Calculated properties

MnPdPt4 (space group No. 12) | r2SCAN (remark: not the ground state) | isotropic Poisson ratio (VRH) 0.359 | longitudinal sound speed in the polycrystalline material 4.253 km s⁻¹ | transverse elastic wave velocity in the polycrystal 1.996 km s⁻¹ | θD from elastic constants 270.6 K
Pd5O8 (space group No. 216) | MACE-MPA-0 (machine-learned potential) | isotropic Poisson ratio (VRH) 0.418 | longitudinal sound speed in the polycrystalline material 4.620 km s⁻¹ | transverse elastic wave velocity in the polycrystal 1.732 km s⁻¹ | θD from elastic constants 246.2 K
YFe4P12 (space group Im-3) | HSE06 | isotropic Poisson ratio (VRH) 0.203
In3Se4 (space group No. 215) | PBEsol+D3(BJ) | isotropic Poisson ratio (VRH) 0.401
CaHe2ZrF6 (space group Fm-3m) | PBEsol | isotropic Poisson ratio (VRH) 0.320 | longitudinal sound speed in the polycrystalline material 5.808 km s⁻¹ | transverse elastic wave velocity in the polycrystal 2.988 km s⁻¹ | θD from elastic constants 399.8 K
NaAg3ZrSe4 (space group No. 215) | GAM | isotropic Poisson ratio (VRH) 0.322 | longitudinal sound speed in the polycrystalline material 2.688 km s⁻¹ | transverse elastic wave velocity in the polycrystal 1.377 km s⁻¹ | θD from elastic constants 146.5 K
rock-salt VN (space group Fm-3m) | PBEsol | isotropic Poisson ratio (VRH) 0.279 | longitudinal sound speed in the polycrystalline material 9.578 km s⁻¹ | transverse elastic wave velocity in the polycrystal 5.304 km s⁻¹ | θD from elastic constants 863.2 K; vs observed: Debye temperature = 420 K (calorimetric); VN (Fm-3m): Poisson's ratio = 0.256 (film, VRH average of measured elastic constants)
Fe2Co7Si3 (space group No. 71) | PBEsol | isotropic Poisson ratio (VRH) 0.381 | longitudinal sound speed in the polycrystalline material 6.211 km s⁻¹ | transverse elastic wave velocity in the polycrystal 2.719 km s⁻¹ | θD from elastic constants 416.2 K
NbCoGe (space group No. 216) | PBEsol | isotropic Poisson ratio (VRH) 0.274 | longitudinal sound speed in the polycrystalline material 6.383 km s⁻¹ | transverse elastic wave velocity in the polycrystal 3.562 km s⁻¹ | θD from elastic constants 479.1 K
Bi5Se8 (space group No. 216) | PBEsol | isotropic Poisson ratio (VRH) 0.427 | longitudinal sound speed in the polycrystalline material 2.317 km s⁻¹ | transverse elastic wave velocity in the polycrystal 0.826 km s⁻¹ | θD from elastic constants 87.29 K
Yb6O6Se2S (space group No. 162) | PBEsol | isotropic Poisson ratio (VRH) 0.265 | longitudinal sound speed in the polycrystalline material 4.987 km s⁻¹ | transverse elastic wave velocity in the polycrystal 2.822 km s⁻¹ | θD from elastic constants 374.0 K
BaPdGe (space group No. 198) | PBEsol | isotropic Poisson ratio (VRH) 0.354 | longitudinal sound speed in the polycrystalline material 3.644 km s⁻¹ | transverse elastic wave velocity in the polycrystal 1.730 km s⁻¹ | θD from elastic constants 197.0 K
elpasolite K2NaCuF6 | vdW-DF2 (remark: not the ground state) | isotropic Poisson ratio (VRH) 0.263 | longitudinal sound speed in the polycrystalline material 5.154 km s⁻¹ | transverse elastic wave velocity in the polycrystal 2.923 km s⁻¹ | θD from elastic constants 395.4 K
PbAlO3 (space group Pm-3m) | r2SCAN | isotropic Poisson ratio (VRH) 0.318 | longitudinal sound speed in the polycrystalline material 5.325 km s⁻¹ | transverse elastic wave velocity in the polycrystal 2.752 km s⁻¹ | θD from elastic constants 416.0 K
Cs2KIrF6 (space group No. 225) | PBEsol | isotropic Poisson ratio (VRH) 0.319 | longitudinal sound speed in the polycrystalline material 3.314 km s⁻¹ | transverse elastic wave velocity in the polycrystal 1.709 km s⁻¹ | θD from elastic constants 215.2 K
Cu2Co2Cl6IBr (space group P1) | PBEsol | isotropic Poisson ratio (VRH) 0.194 | longitudinal sound speed in the polycrystalline material 1.989 km s⁻¹ | transverse elastic wave velocity in the polycrystal 1.225 km s⁻¹ | θD from elastic constants 135.5 K